Within LAK, 3C-silver (+0.75% biaxial strain in the (111) plane) is found to have a density of states within about 0.2 eV of the Fermi energy of 0.276 states/eV per atom and an average Fermi velocity of 14.42 10⁵ m/s.

Within hybrid DFT (HSE06), LiYbTe2 (R-3m) is found to have a second-order elastic constant C13 of 22.37 GPa, a second-order elastic constant C33 of 58.21 GPa, a second-order elastic constant C44 of 17.11 GPa, a Voigt-Reuss-Hill Poisson ratio ν_VRH of 0.257, a longitudinal wave velocity of the polycrystalline aggregate of 3.193 km s⁻¹ and a S-wave velocity of the polycrystalline material of 1.825 km s⁻¹.

In experiments on AgTaO3 (perovskite type) at ambient pressure, the density is 9.244 g/cm³ (X-ray cell volume). AgTaO3 (C2/m) (at 3 GPa) was studied in DFT (r2SCAN), where its lattice parameter along the a axis equals 10.21 angstrom, its cell parameter along the b axis equals 3.790 angstrom, its lattice parameter c equals 6.829 angstrom, its mass per unit volume equals 8.653 g/cm3, its mean distance to the closest neighbouring atom equals 1.975 angstrom and its shortest Ta–neighbor distance in the first coordination shell equals 1.828 angstrom.

TaSn3SSe7 (P3m1) (-1% biaxial strain in the (0001) plane) was studied in rVV10, where its V/N equals 25.3 Å3/atom.

germanium carbide (GeC) (P3m1) was studied in r2SCAN+rVV10, where its density of states within about 0.2 eV of the Fermi energy equals 0.182 states/eV per atom.

Within DFT (PBEsol), NpNi2Ge2 (P4/mmm) (+1.5% uniaxial strain along [001], other dimensions held) is found to have a mean distance to the closest neighbouring atom of 2.487 angstrom.

Measurements on GeF4 (I-43m) at ambient pressure find a density of 3.148 g/cm³ (solid). Measurements on GeF4 (cubic, I-43m) at ambient pressure find a = 5.485 Å (213 K). Within HSE06+D3, germanium tetrafluoride (GeF4) (I-43m) (at 3 GPa) (remark: doubtful: two programs disagree under rev-vdW-DF2) is found to have a lattice parameter along the a axis of 5.139 angstrom, a mass per unit volume of 3.638 g/cm3, a mean distance to the closest neighbouring atom of 1.687 angstrom, a shortest Ge–neighbor distance in the first coordination shell of 1.687 angstrom, a maximum first-shell bond length around germanium of 1.687 angstrom and a volumetric change of -17.36 %.

K2LiAg3V2O8 (P-4) (+1% biaxial strain in the (001) plane) was studied in evGW0@PBEsol, where its calculated Eg (direct) equals 3.480 eV.

When C13H6F3I2N (P212121) at ambient pressure is measured, the volume is 13.91 Å³/atom (120 K, diffraction). C13H6F3I2N (P212121) (at 2 GPa) was studied in DFT-LDA, where its V/N equals 11.4 Å3/atom.

Within DFT (r2SCAN), MoRuCo2 (I4/mmm) (on the lattice of TaRuCo2) is found to have a density of states within about 0.2 eV of the Fermi energy of 0.940 states/eV per atom, an average Fermi velocity of 3.686 10⁵ m/s, a DOS spin polarization near EF of -48.61 % and a largest atomic spin magnetic moment of 1.596 Bohr magnetons.

Within LAK, Ru3Ni (Pmm2) (+1.5% biaxial strain in the (001) plane) is found to have a V/N of 13.7 Å3/atom.

Within B3PW91, Cu6SnMoS8 (F-43m) is found to have a calculated Eg (direct) of 2.151 eV.